We ran DFT (LDA) on InBN2 [P-4m2] and found that its lowest Γ-point phonon frequency excluding acoustic modes (imaginary reported as negative) is 249.8 cm^-1.
We ran GLLB-SC on GaAl2P2As [P3m1] (+3% biaxial strain in the (0001) plane) and found that its m_e* is 0.16 m0.
When HfSnC2 [#115] is calculated with vdW-DF-cx, the bulk modulus is 136 GPa.
Measurements on TiH2 (Fm-3m) find a volume of 7.25 Å³/atom (diffraction). We ran DFT-PBE on delta-TiH2 [Fm-3m] and found that its volume per atom is 7.2 Å3/atom.
We ran PBE+D3(BJ) on GaAlAs2 [P-4m2] (on the lattice of GaAlP2) and found that its theoretical VBM–CBM gap is 1.23 eV.
When ZrIr2Zn [#225] is calculated with r2SCAN+rVV10, the DOS near E_F (about ±0.2 eV) is 0.097 states/eV per atom.
When WTaCuAl5 [#123] is calculated with revPBE, the DOS near E_F (about ±0.2 eV) is 0.372 states/eV per atom.
We ran PBEsol on HSE06 bands with spin–orbit coupling on ordered In0.5Sc0.5N [#160] and found that its direction-averaged μ_e at 300 K is 761.9 cm²/Vs, its μ_e in the basal plane at 300 K is 825.2 cm²/Vs, its electron mobility parallel to c at 300 K is 635.3 cm²/Vs, its μ_h (300 K, directional average) is 25.78 cm²/Vs, its basal-plane hole mobility at 300 K is 36.20 cm²/Vs and its hole mobility parallel to c at T = 300 K is 4.949 cm²/Vs.
When ordered Mg0.75Hg0.25Se [#215] is calculated with GW (G₀W₀@PBE), the theoretical lowest direct bandgap is 2.358 eV.
Measurements on unstrained BeSe (zincblende, F-43m) find a smallest direct gap of 5.5 eV (direct gap at zone centre). We ran rSCAN on B3 beryllium selenide (-0.75% biaxial strain in the (001) plane) and found that its theoretical lowest direct bandgap is 5.060 eV.
We ran DFT-PBEsol on ordered Ga0.5Sc0.5N [#160] and found that its volume per atom is 12.8 Å3/atom.
We ran HSE06@PBE on zinc silicon nitride (ZnSiN2) [#156] (at 1.5 GPa) and found that its theoretical lowest direct bandgap is 2.281 eV.
When AlHfC2 [#187] is calculated with DFT-PBE, the volume per atom is 13.5 Å3/atom.
As measured, Mg2Si (Fm-3m) has a smallest direct gap of 2.27 eV (antifluorite, E0 transition at k = 0, tentative assignment, electroreflectance). We ran DFT (LDA) on Mg2Si [Fm-3m] (remark: doubtful: the gap is so narrow that the bands may be crossed or inverted) and found that its theoretical lowest direct bandgap is 1.984 eV.
As measured, MgO (Fm-3m) has a volume of 9.35 Å³/atom (300 K, diffraction). We ran revPBE on magnesium oxide (MgO) and found that its volume per atom is 9.9 Å3/atom.
When Zr2CN [#123] is calculated with DFT (r2SCAN), the ρ(300 K) is 14.6 μΩ cm.